DFT results

Experimentally, MgO (cubic, Fm-3m) has a bulk modulus of 160 GPa.
Task: estimate the PBE result for B4 MgO.
Answer: bulk modulus 115 GPa

Q: What does SevenNet-0 (machine-learned potential) give for Ti$_{4}$TeSe$_{3}$ in P$\bar{6}$m2?
A: The shear modulus (Hill average) is 44.65 GPa, the Young's modulus (Hill average) is 114.2 GPa, the elastic constant C11 is 111.8 GPa, the elastic constant C12 is 46.20 GPa, the elastic constant C13 is 84.19 GPa and the elastic constant C33 is 191.3 GPa.

In experiments on PtAs2 (Pa-3), the volume is 17.70 Å³/atom (diffraction).
Q: What does PBE give for sperrylite (PtAs$_{2}$)?
A: The volume is 18.5 Å³ per atom.

Q: What does PBE give for ZrTiN$_{2}$ in R$\bar{3}$m?
A: The density is 6.383 g/cm³, the mean distance to the nearest neighbour is 2.192 Å, the lattice constant a is 3.138 Å, the lattice constant c is 15.29 Å and the mean distance from the Ti site to its 6 nearest neighbours is 2.168 Å.

Q: What does HSE03 give for a sheet of InGaTe3 (remark: doubtful)?
A: The electron affinity is 5.17 eV.

Task: estimate the HSE06@PBE result for Si5GeN8 in Cc (+2% biaxial strain in the (001) plane).
Answer: calculated smallest direct gap 5.411 eV

Task: estimate the r2SCAN result for HfWO5 in Pmm2 (+2% biaxial strain in the (001) plane).
Answer: lattice constant a 3.924 Å, lattice constant b 13.47 Å, lattice constant c 3.859 Å, density 7.201 g/cm³, mean distance to the nearest neighbour 1.902 Å and shortest distance from O to its first shell of neighbours 1.780 Å

Q: What does PBEsol give for SrCaAsCl in Pmmm (remark: without LO-TO splitting)?
A: The highest zone-center phonon is 229 cm⁻¹.

Q: What does r2SCAN give for WMoN$_{2}$ in Pmm2 (uniaxially strained by -1% along [100])?
A: The longest distance from N to its first shell of neighbours is 2.238 Å and the mean transverse strain is 0.225 %.

Task: estimate the GFN1-xTB (tight binding) result for Sn2PbSi5 in Cm.
Answer: bulk modulus 54 GPa

Task: estimate the LDA result for CoNiGeSi in P4mm (-3% (100) biaxial strain).
Answer: volume 11.4 Å³ per atom

Task: estimate the PBE result for Mn6SnGeC2 in P4/mmm (+3% uniaxial strain along [001]).
Answer: density of states within about 0.2 eV of the Fermi level 0.762 states/eV per atom, spin polarisation near the Fermi level -46.44 %, largest spin moment on one atom 2.181 μB, energy relative to the unstrained cell 8.194 meV/atom and uniaxial stress, positive in tension 5.462 GPa

Q: What does PBEsol give for Sc$_{2}$InGaO$_{6}$ in P$\bar{6}$m2 (at p = 3 GPa)?
A: The volume is 11.7 Å³ per atom.

Task: estimate the r2SCAN result for wolframite-type ScTaO$_{4}$.
Answer: shortest distance from O to its first shell of neighbours 1.896 Å and longest distance from O to its first shell of neighbours 2.179 Å

Task: estimate the LAK result for Ag3Bi in Pm-3m.
Answer: volume 22.7 Å³ per atom

Task: estimate the LDA result for TaNbCo$_{6}$ in P4/mmm (-1.2% (100) biaxial strain).
Answer: density of states within about 0.2 eV of the Fermi level 0.979 states/eV per atom, energy relative to the unstrained cell 4.294 meV/atom and mean in-plane stress, positive in tension -5.832 GPa

Task: estimate the PBE+D3(BJ) result for WCrO6 in Pm.
Answer: calculated band gap 1.82 eV

Q: What does r2SCAN give for GeTa$_{4}$C$_{4}$Sn in P3m1?
A: The density of states within about 0.2 eV of the Fermi level is 0.261 states/eV per atom.

Q: What does r2SCAN give for InSc$_{5}$N$_{6}$ in Cm?
A: The volume is 13.7 Å³ per atom.

Task: estimate the PBEsol result for Ta$_{4}$NbN$_{5}$ in P$\bar{6}$m2.
Answer: bulk modulus 359 GPa

Task: estimate the r2SCAN result for karrooite (MgTi$_{2}$O$_{5}$) in Cmcm (remark: doubtful).
Answer: electron effective mass 1.89 electron masses

Q: What does PBEsol give for Y$_{6}$InAlN$_{8}$ in P$\bar{4}$2m?
A: The hole mass (harmonic mean over directions) is 1.547 m_e.

Task: estimate the r2SCAN result for Cs$_{2}$AgCrF$_{6}$ in P$\bar{3}$m1.
Answer: magnetic moment 0.30 μB per atom

Q: What does EAM (force field) give for W$_{3}$Re in P2/m?
A: The bulk modulus is 443 GPa.

Task: estimate the r2SCAN+D3(BJ) result for SrSnGe$_{2}$ in P4/mmm (at p = 0.5 GPa) (remark: doubtful).
Answer: density of states within about 0.2 eV of the Fermi level 0.499 states/eV per atom and mean Fermi velocity 6.018 10⁵ m/s

Q: What does rev-vdW-DF2 give for PdNi$_{5}$Sn$_{2}$ in Pmm2 (+6.75% shear, axes [100] and [010])?
A: The density of states within about 0.2 eV of the Fermi level is 0.671 states/eV per atom, the energy relative to the unstrained cell is 11.80 meV/atom and the shear stress is 4.042 GPa.

Task: estimate the PBE result for a nanosheet of Pb$_{3}$GeSSe$_{2}$Te (uniaxial Δa/a$_{0}$ = +1.5% at fixed transverse dimensions, with a the shortest lattice vector).
Answer: mean distance to the nearest neighbour 2.751 Å, height between the outermost atoms 3.145 Å and shortest distance from Pb to its first shell of neighbours 2.791 Å

When RuGa (Pm-3m) is measured, the volume is 13.64 Å³/atom (diffraction).
Q: What does MACE-MPA-0 (machine-learned potential) give for CsCl-type RuGa?
A: The volume is 14.0 Å³ per atom.

Q: What does PBEsol give for LiCr$_{3}$O$_{8}$ in Pnnm (ferromagnetically ordered)?
A: The calculated band gap is 0.41 eV.

Q: What does PBE give for LuFe$_{4}$Ge$_{2}$ in Pnnm?
A: The magnetic moment is 1.15 μB per atom.

Task: estimate the PET-OMat-S (machine-learned potential) result for TaCoNiAl in P4mm.
Answer: elastic constant C44 114.8 GPa, Poisson's ratio (Hill average) 0.305, longitudinal speed of sound in a polycrystal 5.364 km/s, transverse speed of sound in a polycrystal 2.843 km/s and elastic Debye temperature 402.2 K

Task: estimate the PBEsol result for HfZr2SnS8 in I-4 (at 2 GPa).
Answer: lattice constant a 6.119 Å, lattice constant c 12.75 Å, density 5.121 g/cm³, mean distance to the nearest neighbour 2.469 Å, shortest distance from Sn to its first shell of neighbours 2.408 Å and longest distance from Sn to its first shell of neighbours 2.408 Å